We ran PET-MAD-S 1.6+D3(BJ) (machine-learned potential) on InAl₄GaN₆ (space group P1) and found that its incompressibility is 194 GPa.
We ran PBE on a (010)-oriented surface of TiAl₂ (space group Cmmm) (6.1 Å thin film) and found that its theoretical energy gap is 0.00 eV.
We ran PBEsol on NaKHCl (space group I-4m2) and found that its V/N is 23.1 Å^3/atom.
We ran LDA on neutral Se_Bi (site 2 of 2) in Bi₂Sb₂SeTe₅ (space group Cm) (supercell size: 30 atoms, reference: pure elements) (remark: doubtful: it includes the strain energy of another functional's geometry) and found that its E_f is 1.47 eV.
We ran r2SCAN on stannite-type copper iron tin selenide and found that its lattice constant a is 5.726 angstrom and its unit-cell edge length c is 11.21 angstrom. When it is measured, a = 5.704, c = 11.261 Å (polycrystal, X-ray diffraction).
We ran PBE on a (110)-oriented surface of AgBiO₂ (space group Pmc2₁) (7.0 Å thin film) and found that its mean nearest-neighbor separation is 2.113 angstrom, its z_max − z_min of the slab's atomic positions is 7.062 angstrom and its shortest interatomic contact is 2.069 angstrom.
We ran r2SCAN+rVV10 on beta-H₂NiO₂ and found that its conduction-band effective mass is 1.56 m₀.
When a (001)-oriented surface of diamond cubic elemental silicon (space group Fd-3m) (9.5-Å-thick slab passivated with hydrogen) is calculated with LDA, the ionization potential is 5.19 eV.
When As substituting for S (site 1 of 2) in Zn3S2Se (space group P21) (1 in 8) is calculated with PBEsol (remark: doubtful), the net spin magnetization integrated over the cell is 0.204 μ_B and the maximum atom-resolved spin moment is 0.055 μ_B.
When BaPbSO₆ (space group F-43m) is calculated with PBE, the V/N is 15.9 Å^3/atom.
When YScAl₄N₆ (space group Cm) is calculated with PBEsol, the V/N is 11.9 Å^3/atom.
We ran HSE06 on a (010)-oriented surface of ScAlN₂ (space group Pmmn) (8.7 Å thin film) and found that its theoretical smallest direct gap is 2.341 eV.
When a (11-20)-oriented surface of Mg₂AsI (space group R3m) (8.9 Å thin film) is calculated with PW91 (remark: doubtful: it includes the strain energy of another functional's geometry), the surface energy γ is 0.26 J m-2.
We ran r2SCAN0 on BaMnO3 (space group Pm-3m) and found that its theoretical widest band gap in the vicinity of the Fermi level is 2.543 eV, its theoretical HOMO-LUMO energy gap ΔEHL is 2.543 eV and its maximum atom-resolved spin moment is 2.638 μ_B. In the lab, BaMnO3 (hexagonal, P63/mmc) shows an ordered moment of 3 μB (for Mn, 1.8 K).
We ran HSE06@PBE on a (010)-oriented surface of BeZn₂S₂Te (space group Imm2) (3.9 Å thin film) and found that its theoretical energy gap is 2.78 eV.
We ran PBE on a (111)-oriented surface of Al₃Zn (space group Pm-3m) (13.9 Å thin film) (remark: doubtful) and found that its N(E) within ~0.2 eV of EF is 0.346 states/eV per atom.